CdZn5S3Se3 [P3m1, trigonal], neutral missing Zn atom (site 3 of 5), 36-atom cell, from the pure elements by PET-OMat-S (machine-learned potential) -> E_form 3.61 eV
scandium orthoaluminate [C2/m, monoclinic], (001) face, 6.4 Å film by GGA-PBE -> VBM depth below vacuum 6.25 eV
Ba2Te3 [I41md] by WC (remark: doubtful) -> average volume per atom 36.7 Å^3/atom
PtNiAl3 [P3m1, trigonal], Mn at the Ni position, 1 in 6 by SCAN -> electronic density of states near the Fermi level (within about 0.4 eV) 0.270 states/eV per atom, spin polarisation of the electronic states near the Fermi level -16.99 %, net spin magnetisation per cell 3.324 Bohr magnetons, maximum site-projected spin moment 3.313 Bohr magnetons
B1 lithium chloride, (110) face, 14.6 Å film by HSE06@PBE -> theoretical lowest direct bandgap 6.432 eV [experimental value: bulk LiCl (Fm-3m): band gap = 9.4 eV]
BiSbSe3 [R3m], neutral Sb vacancy, 35-atom cell by PBE0 -> theoretical E_LUMO − E_HOMO 0.895 eV, maximum site-projected spin moment 0.048 Bohr magnetons
Ti2GeO6 [C222, orthorhombic] by MACE-MPA-0 (machine-learned potential) -> enthalpy of formation -2.72 eV per atom
3R-tungsten(IV) sulfide [R3m, rhombohedral], nanosheet, 2 layers by PBE+D3(BJ) -> theoretical energy band gap 1.38 eV [experimental value: WS2 (R3m): optical gap = 1.95 eV (film, 1 layer, 295 K, micro-photoluminescence peak)]
ordered Sb2Se1.5Te1.5 [Cm, monoclinic], nanosheet, 2 layers by HSE06@PBE (remark: doubtful) -> electron affinity (EA) 4.66 eV
ZrSnS4 [P3m1, trigonal], Ga at the Sn position, 1 in 4 by HSE (remark: doubtful) -> net spin magnetisation per cell 0.500 Bohr magnetons, maximum site-projected spin moment 0.063 Bohr magnetons
aluminium, (001) face, 18.1 Å film by r2SCAN+D3(BJ) -> surface energy 1.37 J m⁻² [experimental value: Al (Fm-3m): mean surface energy = 0.98 J/m²]
WC-type niobium(III) nitride, (11-20) face, 8.9 Å film by RPBE (remark: doubtful: it includes the strain energy of another functional's geometry) -> surface energy 2.63 J m⁻²